Simulation summary

trigonal In₃PAsSb in P3m1, No. 156, +3% shear deformation between [1-100] and [0001]
functional: r2SCAN+D4
calculated band-gap energy: 0.0 eV

TiWSe5 in I4mm
functional: DFT (PBEsol)
E_f: -0.1 eV per atom

rock-salt CdS in Fm-3m, +1.5% biaxial strain in the (001) plane
functional: DFT (PBEsol)
average volume per atom: 20 Å3/atom
experiment: unstrained CdS (F-43m): volume 24.81 Å³/atom (diffraction)

tetragonal Sc-Cu compound ScCu₂ in I4/mmm, No. 139, (001) plane strained biaxially by -0.8%
functional: PET-MAD-S 1.6 (machine-learned potential)
lowest q = 0 optical phonon frequency ν_opt (minus sign if imaginary): 163.1 cm⁻¹

Ga6N5P in P3m1
functional: GFN1-xTB (tight binding)
average volume per atom: 15 Å3/atom

rhombohedral ordered In₀.₄Al₀.₆P₀.₄As₀.₆ in R3m, No. 160, (11-20) in-plane biaxial strain of -1.5%, no out-of-plane cell relaxation
functional: RPBE
conduction-band effective mass: 0.10 mₑ

orthorhombic Ca₅Ga₂As₆ (calcium gallium arsenide) in Pbam, No. 55
functional: r2SCAN meta-GGA
maximum distance from Ga to its first-shell neighbors: 2.682 Å

monoclinic ordered Rb₀.₅Li₃.₅MnO₃ in C2/m, No. 12
functional: r2SCAN meta-GGA
net magnetization: 0.0 μB per atom

monoclinic ordered CdS₀.₅Se₀.₅ in Cc, No. 9
functional: SevenNet-0 (machine-learned potential)
E_f: -0.6 eV per atom

hexagonal AgBiO₂ (silver bismuth oxide) in P6₃/mmc, No. 194
functional: DFT (PBE)
calculated Eg (direct): 1.661 eV

rhombohedral strontium zinc oxysulfide in R3m, No. 160, at a pressure of 4 GPa
functional: DFT (PBE)
calculated band-gap energy: 2.1 eV

titanium dibromide, atomically thin sheet, uniaxially strained by +1.2% along a shortest lattice vector
functional: DFT-LDA
remark: doubtful: the gap is so narrow that the bands may be inverted
hole effective mass (harmonic mean over directions): 1.776 mₑ